{"compound": "TlHF2", "space_group": "P63/mmc, No. 194", "method": "SevenNet-0 (machine-learned potential)", "mean atomic volume [Å³ per atom]": 20.0}
{"compound": "SnO", "space_group": "Pca21, No. 29", "system": "+3% uniaxial strain parallel to [100]", "method": "SCAN+rVV10", "mean atomic volume [Å³ per atom]": 19.3, "experiment": "unstrained SnO (P4/nmm): volume = 17.46 Å³/atom (diffraction)"}
{"compound": "C6H10F6N2Si", "space_group": "P2/c, No. 13", "system": "pressurized to 2 GPa", "method": "LDA", "mean atomic volume [Å³ per atom]": 8.1, "experiment": "C6H10F6N2Si (P2/c) at ambient pressure: volume = 9.40 Å³/atom (100 K, diffraction)"}
{"compound": "Rb2LiMnH6", "space_group": "P-3m1, No. 164", "method": "PET-OMat-S (machine-learned potential)", "mean atomic volume [Å³ per atom]": 15.1}